* beta1-NiZn in P4/mmm, (110) surface, 5.7 Å film: GGA-PBE density of states within about 0.2 eV of the Fermi energy 0.424 states/eV per atom
* Ag2HgSiTe4 in No. 121, (100) facet, slab thickness = 6.3 Å: HSEsol calculated smallest valence-to-conduction band gap at the same k-point 1.720 eV
* TiSi in No. 65, (010) facet, slab thickness = 12.3 Å: WC (remark: doubtful: it includes the strain energy of another functional's geometry) specific surface energy 1.43 J m⁻²
* LiCo2O4 in No. 10, neutral O-site vacancy (VO) (5-fold site), calculated in a cell of 28 atoms: GGA-PBE mean outward NN displacement Δr around the defect 0.070 Å, max. displacement of host atoms 0.355 Å
* Hf2ZrTiN4 in Pmmm: PW91 density of states within about 0.4 eV of the Fermi energy 0.337 states/eV per atom
* CuPt-ordered InGaSb2 in No. 160, As on the Sb site (AsSb) (next to 3 Ga and 1 In), sublattice concentration 1/14: GGA-PBE density of states within about 0.4 eV of the Fermi energy 0.045 states/eV per atom
* Al3P2As in No. 156, (11-20) facet, slab thickness = 9.8 Å: HSE electron affinity χ 4.50 eV
* AgCdSb in F-43m: PET-OMAD-S (machine-learned potential) formation energy per atom 0.01 eV/atom
* InN, neutral In-site vacancy (VIn), calculated in a cell of 36 atoms: GGA-PBE net magnetic moment of the simulation cell (spin only) 3.075 Bohr magnetons, largest on-site spin moment 0.472 Bohr magnetons
* Sn2CGe in No. 160: LDA length of lattice vector a 3.859 Å, unit-cell edge length c 19.66 Å, ρ 6.327 g cm⁻³, ⟨dNN⟩ 2.294 Å, separation of the closest pair of atoms 2.176 Å
* Cd4S2SeTe in Pm, neutral Cd-on-Te antisite, 32-atom cell, from the pure elements: LDA (remark: doubtful: it includes the strain energy of another functional's geometry) defect formation energy 2.58 eV
* Ga2CO in P3m1: GGA-PBE bulk modulus K 128 GPa
* HfZrSiGeO8 in I-4: MACE-MPA-0+D3(BJ) (machine-learned potential) bulk modulus K 227 GPa
* TaMoSe4, two-dimensional crystal: GGA-PBE length of lattice vector a 3.405 Å, b-axis lattice constant 5.908 Å, thickness t measured between outermost atomic centres 3.349 Å
* In3GaTeSe3 in No. 8: PBE+D3(BJ) formation energy per atom -0.43 eV/atom
* PtCoO2 in R-3m: GGA-PBEsol (remark: doubtful: the average over energy may be far from the value at the Fermi level itself, and can even change the other way) density of states within about 0.4 eV of the Fermi energy 0.263 states/eV per atom
* BiSbSe3 in R3m, sheet, 3 layers: r2SCAN+D4 (remark: doubtful) electron affinity χ 4.92 eV
* RhPt in No. 123, (101) facet, slab thickness = 15.8 Å: GGA-PBE density of states within about 0.2 eV of the Fermi energy 1.915 states/eV per atom
* SnBeS2 in Cm, sheet, 3 layers: HSE06@PBE calculated Eg 2.07 eV
* SnGe in F-43m: GGA-PBE density of states within about 0.4 eV of the Fermi energy 0.063 states/eV per atom
* L12 Ni3Fe in Pm-3m: GGA-PBE average volume per atom 11.1 Å3/atom; vs expt.: volume 11.14 Å³/atom (diffraction)
* thortveitite-type In2Ge2O7, (110) facet, slab thickness = 16.0 Å: LDA (remark: doubtful: it includes the strain energy of another functional's geometry) specific surface energy 1.27 J m⁻²
* PtPdSi2 in No. 31, (100) facet, slab thickness = 3.5 Å: GGA-PBEsol ⟨dNN⟩ 2.407 Å, vertical distance between the film's topmost and bottommost nuclei 2.546 Å, separation of the closest pair of atoms 2.407 Å
* PtMn in P4/mmm, (101) surface, 8.9 Å film: LDA (remark: not the ground state) electron work function 5.03 eV
* MgPb in Pmma, (100) surface, 10.7 Å film: PET-MAD-S 1.6 (machine-learned potential) (remark: doubtful) specific surface energy 0.37 J m⁻²
* In3GaO6 in R3, Sn substituting for In (site 3 of 3), 1 in 12: LDA calculated largest energy gap near the Fermi level 0.802 eV, calculated E_LUMO − E_HOMO 0.000 eV
* InGaTe2 in No. 10, neutral In-site vacancy (VIn) (site 2 of 2), calculated in a cell of 24 atoms: GGA-PBE density of states within about 0.4 eV of the Fermi energy 0.382 states/eV per atom
* antifluorite Mg2Pb, (111) facet, slab thickness = 4.0 Å: GGA-PBE ⟨dNN⟩ 2.945 Å, vertical distance between the film's topmost and bottommost nuclei 1.647 Å, separation of the closest pair of atoms 2.945 Å
* HfTiSi4 in No. 22: LDA density of states within about 0.2 eV of the Fermi energy 0.350 states/eV per atom
* MoWS2Te2 in No. 187, neutral Te-site vacancy (VTe), (0001) biaxial strain ε = -0.75% (indexed on the ordered crystal's axes), 24 atoms per cell, elemental reference states: PBE+D3(BJ) defect formation energy 1.84 eV
* Zn2As3I in No. 15: GGA-PBE length of lattice vector a 8.089 Å, b-axis lattice constant 9.377 Å, unit-cell edge length c 7.820 Å, ρ 5.484 g cm⁻³, ⟨dNN⟩ 2.536 Å, conventional-cell β 99.90 °
* In3GaSe4 in No. 156, S on the Se site (SSe) (site 1 of 4), sublattice concentration 1/16: PBE+D3 calculated largest energy gap near the Fermi level 0.261 eV, calculated E_LUMO − E_HOMO 0.261 eV